Simulation summary

Formula, Symmetry, Case, Functional, Remark, Result, experiment
YbCo₂Ga₂, I4/mmm, under biaxial strain of -3% in the (001) plane, mBEEF, -, mean atomic volume 15.3 Å3/atom, -
Ta3Si5Ge, C2, -, PBEsol, -, mean atomic volume 14.5 Å3/atom, -
Li2CdSnS4, I-42m, -, HSE06, -, calculated minimum vertical band gap 3.054 eV; hole effective mass (harmonic mean over directions) 0.607 m0, "Li2CdSnS4 (orthorhombic, Pmn21): band gap = 3.26 eV"
HfPtO₄, Cmmm, -, PBEsol, -, mean atomic volume 11.6 Å3/atom, -
InGaAl2BP5, Cm, -, HSE06, -, m_e* 0.35 m0, -
C₁₈H₁₀Cl₂Bi₂, P2₁/c, -, LDA, -, m_e* 1.77 m0, -
CsKIn₂F₆, R3, under biaxial strain of +2.4% in the (10-10) plane, HSE06, -, calculated minimum vertical band gap 4.415 eV, -
Y₂AsPO₆, R3m, in the unit cell of Sc₂AsPO₆, HSE06, -, calculated energy band gap 5.07 eV, -
Cs₆H₂ClF₃, Cm, -, PBEsol, -, heat of formation -1.72 eV/atom, -
Ca4Cu8GaGeAs6, I-42m, -, HSE06, -, calculated energy band gap 0.00 eV, -
Cr₃Rh₄, I4/mmm, under biaxial strain of +3% in the (001) plane, r²SCAN, doubtful, strain energy per atom 27.73 meV per atom, -
C17H10FN3O2, P-1, at 3 GPa, r2SCAN+D3(BJ), without LO-TO splitting, highest phonon wavenumber at q = 0 (without LO–TO splitting) 3303 cm-1, -
Hg₄LaZn, Pmma, -, r²SCAN, doubtful: it includes the strain energy of another functional's geometry, heat of formation -0.29 eV/atom, -
Hf₂LuCo₉, R-3m, -, r²SCAN, -, spin polarization near E_F -56.54 %; largest on-site spin moment 1.701 μB, -
UH2O4, Cmce, +3% biaxial strain in the (100) plane, SevenNet-l3i5 (machine-learned potential), -, mean atomic volume 11.5 Å3/atom, unstrained UH2O4 (Pbca): volume = 12.59 Å³/atom (diffraction)
Sr₂MgH₆, P-3m1, "+2% [11-20] uniaxial strain, lateral dimensions fixed", r²SCAN, -, strain energy per atom 1.255 meV per atom; axial stress under uniaxial loading (tensile positive) 1.887 GPa, -
Pb₅S₂SeTe₂, R-3m, -, r²SCAN, -, heat of formation -0.59 eV/atom, -
Ga₄Sb₃N, Pm-3m, -, r²SCAN, -, heat of formation 0.54 eV/atom, -
Ta₂Cr₃, I4/mmm, in the unit cell of V₂Cr₃, r²SCAN, -, density of states within about 0.2 eV of the Fermi energy 0.541 states/eV per atom, -
C₉H₆CrO₃, P2₁/m, pressurized to 2 GPa, rVV10, doubtful: the cell isn't fully relaxed, m_e* 2.30 m0, -
Ni₁₀HgAu, C2/m, shear strain of +6.75% between the [010] and [100] directions, optB88-vdW, -, calculated energy band gap 0.00 eV, -
Bi₂RuFeO₆, P4/mmm, -, mTASK, -, calculated energy band gap 0.00 eV, -
Bi3SbS3, P21/m, -, r²SCAN, -, mean atomic volume 31.6 Å3/atom, -
Ga4AlAsBi4, Imm2, on the lattice of Ga4AlAsSb4, LDA, -, density of states within about 0.2 eV of the Fermi energy 0.054 states/eV per atom, -